## Sc2PCl2 (space group P-3m1)
r2SCAN results
electrical resistivity due to phonon scattering at room temperature along the least resistive direction: 18.11 uOhm cm
resistivity anisotropy ρ_max/ρ_min: 106.43
Ziman resistivity ρe-ph at T = 77 K (r²SCAN): 2.84 uOhm cm
r2SCAN phonon-limited TCR at room temperature: 0.391 % per K
electron transport lifetime τtr at room temperature (Drude model, r2SCAN): 16.2 fs
intraband plasma energy at the r2SCAN level: 3.34 eV

## Sn₂Ta₂O₇ (space group No. 9)
HSE06 results
computed energy band gap: 2.45 eV

## KIrH₄ (space group No. 123)
r2SCAN results
theoretical density: 6.07 g/cm^3
E_coh: 3.06 eV per atom
N(EF): 0.04 per eV per atom

## AcGeTe₄ (space group No. 31)
r2SCAN+D4 results
smallest principal value of the plasma frequency tensor: 0.23 eV
largest principal value of the plasma frequency tensor: 5.91 eV
rms Fermi velocity: 13.68 10⁵ m/s
ρ × λ: 31.9 10⁻¹⁶ Ω m²
ρ × λ (best axis): 20.3 10⁻¹⁶ Ω m²
spin polarization P of the electric current (P < 0 for minority spin): 0.0 %

## Tl2IBr (space group P63/mmc)
r2SCAN+rVV10 results
computed minimum direct band gap: 2.16 eV

## wurtzite ZnO (space group No. 186)
r2SCAN+rVV10 results
hydrostatic piezoelectric strain constant: 0.1 pC/N
minimum principal piezoelectric strain coefficient for a field along the polar axis: -6.4 pC/N
maximum shear-mode piezoelectric charge coefficient: 18.2 pC/N
maximum thickness-shear electromechanical coupling coefficient k²: 16.5 %

## KNaSn₂O₃ (space group No. 8)
PBEsol results
net magnetic moment μ: 0.00 μ_B/atom

## SrSc2S4 (space group P2/m)
r2SCAN results
shear elastic modulus: 36.8 GPa
elastic modulus (E): 91 GPa

## NaGe (space group P4/mmm)
r2SCAN results
average volume per atom: 20.1 Å3/atom

## CaCuGeH (space group No. 187)
PBE results
theoretical density: 4.92 g/cm^3
formation energy ΔEcp relative to the most competing phases: 133 meV atom⁻¹
E_coh: 3.17 eV per atom
N(EF): 0.33 per eV per atom

## Na₂PdH₃ (space group No. 71)
linear response in r2SCAN results
electron-phonon coupling constant λ (r2SCAN): 0.48

## Rb4MgI6 (space group R-3c)
r2SCAN results
formation enthalpy: -1.59 eV per atom

## KFeSe₂ (space group No. 119)
r2SCAN results
average electron effective mass: 2.08 mₑ

## CaTi4N5 (space group R-3m)
PBEsol results
Allen–Dynes logarithmic average frequency: 34.1 meV
London magnetic penetration depth of the defect-free crystal: 57 nm
coherence length ξ of the defect-free superconductor: 52 nm
relative spread of the superconducting gap Δk across the Fermi surface: 41 %
product λ⟨ω²⟩ of EPC constant and mean square phonon frequency: 1124 meV²

## orthorhombic NiGe
r2SCAN results
average volume per atom: 13.3 Å3/atom
measured: volume = 13.40 Å³/atom (diffraction)

## chalcopyrite MgSiAs2 (space group I-42d)
HSE06 results
computed minimum direct band gap: 1.80 eV
measured: optical gap = 1.83 eV (at an unstated temperature)

## Ta₃Te₃Se (space group No. 176), no spin
r2SCAN+rVV10 results
theoretical density: 9.94 g/cm^3
E_coh: 5.50 eV per atom
N(EF): 0.385 per eV per atom

## HfMo2B3 (space group Cmcm)
r2SCAN results
fraction of incident solar radiation absorbed by a flat surface: 43 %
−ε1/ε2 at 633 nm: 0.00
reflectance (633 nm): 56 %
absolute reflectance anisotropy between polarizations at 633 nm: 7 points
second-largest principal plasma energy ħω_p as a fraction of the largest: 0.90

## ScAuGe (space group No. 216)
r2SCAN results
computed energy band gap: 0.37 eV

## KSnCl₃ (space group No. 62)
r2SCAN+rVV10 results
net magnetic moment μ: 0.00 μ_B/atom

## ScNi₅H₄ (space group No. 12)
r2SCAN results
net magnetic moment μ: 0.00 μ_B/atom

## ordered Mg₀.₆₂₅Hg₀.₃₇₅ (space group No. 193)
r2SCAN+rVV10 results
formation enthalpy: -0.23 eV per atom
measured: formation enthalpy = -217 kJ/mol for Mg5Hg3 (298 K, Knudsen effusion mass spectrometry)

## NaInCl₂ (space group No. 166)
r2SCAN+rVV10 results
net magnetic moment μ: 0.00 μ_B/atom

## Zn₂NF (space group No. 26)
HSE06 results
computed energy band gap: 2.65 eV
measured: Zn2NF (phase not stated): band gap = 2.8 eV